DFT results

crystal & symmetry & case & method & theoretical band gap [eV] & expt. \\
\hline
AlSiP & P3m1 & uniaxial [0001] strain of -3% & DD-PBE0 & 1.35 & - \\
ordered Cd$_{0.5}$Zn$_{0.5}$S$_{0.5}$Se$_{0.5}$ & R3m & uniaxial [0001] strain of -4.5% & r²SCAN & 1.26 & Cd0.5Zn0.5S0.5Se0.5 (wurtzite, P63mc): band gap 2.43 eV (film, 300 K, optical transmission) \\